Computed values

AlBAs2 [P-4m2, no. 115], +0.5% uniaxial strain along [100] by optB88-vdW -> theoretical minimum direct energy gap 0.804 eV
LiI (lithium iodide) [Fm-3m, no. 225], +0.75% biaxial strain in the (001) plane by PBE -> theoretical minimum direct energy gap 4.439 eV [measured: unstrained LiI (Fm-3m): band gap = 5.9 eV]
zinc-blende aluminum monophosphide by PBE0 -> theoretical minimum direct energy gap 4.906 eV [measured: smallest direct gap = 3.6 eV (298 K, at zone centre)]
cubic barium difluoride, -3% biaxial strain in the (111) plane, other dimensions held by B3LYP -> theoretical minimum direct energy gap 9.517 eV [measured: unstrained BaF2 (Fm-3m): smallest direct gap = 11.0 eV (far-UV reflectance)]
CaAlSiH [P3m1, no. 156], -1% biaxial strain in the (0001) plane by LDA -> theoretical minimum direct energy gap 1.208 eV
rutile GeO2 [P42/mnm], at 1.5 GPa by PBEsol -> theoretical minimum direct energy gap 1.650 eV [measured: GeO2 (rutile, P42/mnm) at ambient pressure: band gap = 4.68 eV]
LiGaSi [F-43m] by PBEsol (remark: doubtful: the gap is so narrow that the bands may be crossed or inverted) -> theoretical minimum direct energy gap 1.156 eV
LiNO3 (lithium nitrate) [R-3c, no. 167] by PBE -> theoretical minimum direct energy gap 3.454 eV
2H-SnS2 [P-3m1] by HSEsol -> theoretical minimum direct energy gap 2.574 eV [measured: smallest direct gap = 2.88 eV (CdI2 type (C6), direct transition, optical absorption)]
MgCd2Se3 [I-4m2, no. 119] by PBEsol -> theoretical minimum direct energy gap 1.076 eV
wurtzite GaN [P63mc], -3% uniaxial strain along [0001] by r2SCAN+D3(BJ) -> theoretical minimum direct energy gap 2.383 eV [measured: unstrained GaN (2H, P63mc): band gap = 3.39 eV (300 K)]
AlBNAs [R3m, no. 160], at 6 GPa by HSE06 -> theoretical minimum direct energy gap 1.630 eV
hawleyite (cadmium monosulfide), +1.5% biaxial strain in the (001) plane by PBEsol -> theoretical minimum direct energy gap 0.921 eV [measured: unstrained CdS (sphalerite, F-43m): band gap = 2.42 eV (298 K)]
ZnSe (zinc monoselenide), on the lattice of ZnS by r2SCAN -> theoretical minimum direct energy gap 2.558 eV [measured: unstrained ZnSe (wurtzite, P63mc): band gap = 2.83 eV]
CdGeN2 (cadmium germanium nitride) [R-3m, no. 166] by PBE+D3(BJ) (remark: doubtful: the gap is so narrow that the bands may be crossed or inverted) -> theoretical minimum direct energy gap 0.659 eV
stishovite (silicon(IV) oxide) [P4_2/mnm, no. 136] by AM05 -> theoretical minimum direct energy gap 5.410 eV [measured: optical gap = 8.75 eV (single crystal, 290 K, optical absorption threshold)]
zinc-blende BeSe [F-43m], at 3 GPa by PW91 -> theoretical minimum direct energy gap 4.634 eV [measured: BeSe (zincblende, F-43m) at ambient pressure: smallest direct gap = 5.5 eV (direct gap at zone centre)]
SnGeO4 [Cmmm, no. 65] by PBE0@PBE -> theoretical minimum direct energy gap 3.506 eV
KTaO3 (potassium metatantalate) [Pm-3m, no. 221], -1.2% biaxial strain in the (001) plane by GW (G₀W₀@PBE) -> theoretical minimum direct energy gap 4.155 eV [measured: unstrained KTaO3 (Pm-3m): smallest direct gap = 4.35 eV (single crystal, spectroscopic ellipsometry)]
B3 zinc monoxide, +2% biaxial strain in the (001) plane by PBE0@PBE -> theoretical minimum direct energy gap 3.080 eV [measured: unstrained ZnO (zinc blende, F-43m): band gap = 3.27 eV]
HgCd2S3 [P3m1] by GLLB-SC -> theoretical minimum direct energy gap 1.305 eV
fluorite-type SrCl2 [Fm-3m], -4.5% uniaxial strain along [111] by LDA (VWN) -> theoretical minimum direct energy gap 5.150 eV [measured: unstrained SrCl2 (Fm-3m): band gap = 7.5 eV (Cl K and L2)]
InAlSb2 [P3m1, no. 156] by PBE -> theoretical minimum direct energy gap 0.230 eV
anatase titanium(IV) oxide [I4_1/amd, no. 141] by HSE03 -> theoretical minimum direct energy gap 3.619 eV [measured: smallest direct gap = 3.5 eV (anatase)]
AlN (aluminium nitride), +1.5% biaxial strain in the (0001) plane by HSE06@PBE -> theoretical minimum direct energy gap 5.197 eV [measured: unstrained AlN (P63mc): band gap = 6.23 eV (300 K)]
wurtzite gallium monophosphide by rVV10 -> theoretical minimum direct energy gap 1.195 eV [measured: GaP (P63mc): band gap = 2.19 eV (nanostructure, film, 10 K, photoluminescence excitation)]
cubic elpasolite cesium sodium yttrium fluoride by PBEsol -> theoretical minimum direct energy gap 7.080 eV
rock-salt strontium monotelluride, -2% uniaxial strain along [001] by GW (G₀W₀@PBE) -> theoretical minimum direct energy gap 3.430 eV [measured: unstrained SrTe (Fm-3m): smallest direct gap = 3.6 eV (optical spectroscopy)]
BGaP2 [P-4m2, no. 115] by PBEsol -> theoretical minimum direct energy gap 0.625 eV
C (carbon) [Fd-3m, no. 227], at 12 GPa by GW (G₀W₀@LDA) -> theoretical minimum direct energy gap 7.454 eV [measured: C (diamond, Fd-3m) at ambient pressure: smallest direct gap = 7.3 eV (298 K)]
Li2ZrN2 (lithium zirconium nitride) [P-3m1, no. 164], +2% uniaxial strain along [11-20] by GW (G₀W₀@PBEsol) -> theoretical minimum direct energy gap 3.394 eV
rhombohedral BaTiO3 [R3m], -3% uniaxial strain along [0001] by r2SCAN -> theoretical minimum direct energy gap 2.703 eV [measured: unstrained BaTiO3 (tetragonal, P4mm): smallest direct gap = 3.13 eV (single crystal, 298 K, from k^2 extrapolation, optical absorption edge)]